| compound | symmetry | system | experiment | theory | remark | result |
|---|---|---|---|---|---|---|
| Y6PtAs2Se3 | C2/m | - | - | r2SCAN meta-GGA | - | reflectance at a wavelength of 450 nm 26 %; reflectance at a wavelength of 550 nm 22 %; reflectance at a wavelength of 633 nm 24 %; reflectance at a wavelength of 650 nm 25 % |
| 87R-SiC | R3m | - | SiC (3C, F-43m): pressure slope of the gap = -3.4 meV/GPa (from re-analysis of measured pressure data); SiC (phase not stated): bulk modulus = 224 GPa | r2SCAN meta-GGA | - | ∂Eg/∂p 0.3 meV/GPa; calculated V(dE_g/dV) -0.07 eV; calculated change in the smallest direct energy gap per unit volumetric strain -0.31 eV; bulk modulus under hydrostatic loading 228 GPa |
| SrMo2(PO4)3 | P-1 | - | - | r²SCAN+U | - | atomic volume 13.7 A^3/atom |
| Sr2Pd3SnGe4 | P-4m2 | - | - | r2SCAN meta-GGA | - | ρλ figure of merit along the worst transport axis 35.9 ×10⁻¹⁶ Ω m² |
| BaCuAmSe3 | Cmcm | - | - | r²SCAN+rVV10 | - | Js 0.44 T; spin polarization at EF 100 % |
| Cu2HfTeSeS | C2/m | - | - | r2SCAN meta-GGA | - | effective mass of electrons along the crystallographic b axis 0.39 mₑ; me* at 3° from the (100) plane normal 1.4 mₑ; electron mass 3° off the c-axis 2.6 mₑ |
| SrNi2Rh3 | P6/mmm | - | - | r2SCAN meta-GGA | - | real part of the dielectric constant at a wavelength of 633 nm -15; imaginary part of the dielectric function at 633 nm 25 |
| LiBaIrF6 | P312 | recoil-free γ-ray resonance absorption by iridium-193 | - | r2SCAN meta-GGA | - | Ir isomer shift δ (vs. Ir metal) -3.12 mm/s |
| Ge3P4 | P-43m | - | - | r2SCAN meta-GGA | - | stiffness matrix element C11 112 GPa; stiffness matrix element C12 39.7 GPa; stiffness matrix element C44 58.6 GPa |
| SnS2 | R-3m | - | - | r²SCAN+rVV10 | - | stiffness matrix element C11 135 GPa; stiffness matrix element C12 35.3 GPa; stiffness matrix element C13 10.9 GPa; stiffness matrix element C33 27.7 GPa; stiffness matrix element C44 9.1 GPa; stiffness matrix element C14 -1.5 GPa |
| EuMg2Sb2 | P-3m1 | - | saturation moment per atom = 1.4 μB (trigonal CaAl2Si2-type, single crystal, in a saturating field, 1.8 K, isothermal magnetization up to 5.5 T) | r²SCAN+rVV10 | - | net magnetic moment μ 0.00 μB/atom |
| Hf3Co2RhAl3 | P-62m | - | - | r2SCAN meta-GGA | metallic, and in good metals electrons carry most of the heat | B/G ratio 2.23; longitudinal speed of sound 5.01 km/s; vt 2.65 km/s; vm 2.97 km/s; θD 351 K; theoretical minimum κL 0.91 W/mK |
| Np(BH4)4 | P42/nmc | - | density = 2.21 g/cm³ (tetragonal) | r²SCAN+rVV10 | - | formation energy relative to the convex hull 51 meV atom⁻¹; cohesive energy 3.39 eV per atom; crystal density 2.37 g/cm³; formation energy per atom including spin-orbit coupling -0.177 eV per atom |
| C12H17ClN4O | P-1 | - | - | r²SCAN+rVV10 | - | ΔEf -0.17 eV per atom |
| Sr3Mg3In8 | Immm | - | - | r2SCAN meta-GGA | - | PDOS(EF) of strontium 4d orbitals per eV per atom of Sr 0.35; PDOS(EF) of indium 5s orbitals per eV per atom of In 0.058; PDOS(EF) of indium 5p orbitals per eV per atom of In 0.29 |
| Sn3Sb2As | I4/mmm | - | - | r²SCAN+rVV10 | - | stiffness matrix element C11 110 GPa; stiffness matrix element C12 60.2 GPa; stiffness matrix element C13 22.8 GPa; stiffness matrix element C33 147 GPa; stiffness matrix element C44 24.1 GPa; stiffness matrix element C66 62.9 GPa |